DFT results

[r2SCAN] TlF3 (Pm-3m, #221): volume = 20 Å³/atom [experiment: TlF3 (Pnma): volume 12.40 Å³/atom (diffraction)]
[r2SCAN] Nb3Mn2FeB3 (Cmcm, #63): volume = 12 Å³/atom
[r2SCAN+rVV10] Eu(OH)Cl (P3m1, #156): volume = 17 Å³/atom
[r2SCAN] TlUO3 (Fd-3m, #227): volume = 18 Å³/atom